Formula  Symmetry  Case  Functional  Result  experimental value
Sn₅Ge₆C  #156  -  r2SCAN  formation energy 0.37 eV/atom  -
nickel trialuminide  #47  -  r2SCAN  longest distance from Ni to its first shell of neighbours 2.765 Å  -
MnRu₃Ge₄  #146  -  PET-OMat-S (machine-learned potential)  volume 14.5 Å³/atom  -
MoOs₃  #59  +0.75% biaxial strain parallel to (100)  HSE06  volume 14.3 Å³/atom  -
V₆CrGe  #148  -  r2SCAN  volume 13.0 Å³/atom  -
tetragonal molybdenum monoboride  -  +2% [001] uniaxial strain  r2SCAN  volume 10.4 Å³/atom  unstrained MoB (I41/amd): volume = 10.23 Å³/atom (diffraction)
Ba₂NiAg₃Si₂  #156  -  MACE-MPA-0 (machine-learned potential)  shear modulus (Hill average) 19.86 GPa; Young's modulus (Hill average) 52.55 GPa; elastic constant C11 97.82 GPa; elastic constant C12 50.80 GPa; elastic constant C13 26.55 GPa; elastic constant C33 63.23 GPa  -
MgZrZn  P4/nmm  -  rev-vdW-DF2  volume 19.7 Å³/atom  -
stannic oxide  #12  cell parameters taken from PbO₂  HSE06  calculated band gap 1.70 eV  unstrained SnO2 (phase not stated): band gap = 3.5 eV (before swift heavy ion irradiation)
LiZrPdIn  #215  -  MACE-MPA-0 (machine-learned potential)  shear modulus (Hill average) 40.90 GPa; Young's modulus (Hill average) 104.8 GPa; elastic constant C11 110.6 GPa; elastic constant C12 64.03 GPa; elastic constant C44 59.60 GPa; Poisson's ratio (Hill average) 0.281  -
TiPt₄Te₁₀  #12  at p = 3 GPa  r2SCAN+D3(BJ)  volume 24.2 Å³/atom  -
TiTaCu₅Pt  #25  -3.6% biaxial strain in (001), no Poisson relaxation  WC  density of states within about 0.2 eV of the Fermi level 0.631 states/eV per atom  -